Computed values

According to r2SCAN+U, Sr2CuAs2O8 in C2/m has a mass per unit volume of 5.16 g/cm^3 and an energy relative to the most stable decomposition products of 180 meV per atom.
At the hybrid DFT (HSE06) level, Na2GeS3 in P21/c shows a calculated band gap of 3.7 eV.
At the vdW-DF3-opt2 level, NbTe5 in Cmcm shows a formation energy of -0.2 eV per atom.
According to DFT (r2SCAN), SrPd4Si2 in P42/mnm has a shear modulus G of 50 GPa and a modulus of elasticity of 132 GPa.
At the r2SCAN+rVV10 level, r-BS in R-3m shows a mass per unit volume of 2.60 g/cm^3, an energy relative to the most stable decomposition products of -42 meV per atom and a cohesive energy of 5.15 eV per atom.
At the r2SCAN+rVV10 level, ordered Mg0.75Zn0.25O in Pm-3m shows a shear modulus G of 121 GPa and a modulus of elasticity of 296 GPa.
At the DFT (r2SCAN) level, Sc2OSe2 in P21/c shows a calculated band gap of 1.5 eV.
At the r2SCAN+U level, CuCo2(PO4)2 in P-1 shows a mass per unit volume of 4.26 g/cm^3 and an energy relative to the most stable decomposition products of -11 meV per atom.
According to DFT (r2SCAN), RbRhP in P4/nmm has a λ × mean-squared phonon energy from r2SCAN (SOC correction included, if any) of 160 meV² and a logarithmic average phonon frequency ω_log of 18.6 meV.
At the DFT (r2SCAN) level, InZrS2 in P-3m1 shows a volume of 23 Å3/atom.
According to strained cells' levels (r2SCAN, without spin-orbit coupling), PbSnO3 in R-3 has a deformation potential constant E_1 for electrons of 2.1 eV.
According to DFT (r2SCAN), RhO2 in Pa-3 has a formation energy of -0.9 eV per atom. In experiments on RhO2 (P42/mnm), the formation enthalpy is -244.9 kJ/mol, or -0.8462 eV/atom (powder, 298.15 K, solid-state EMF cell).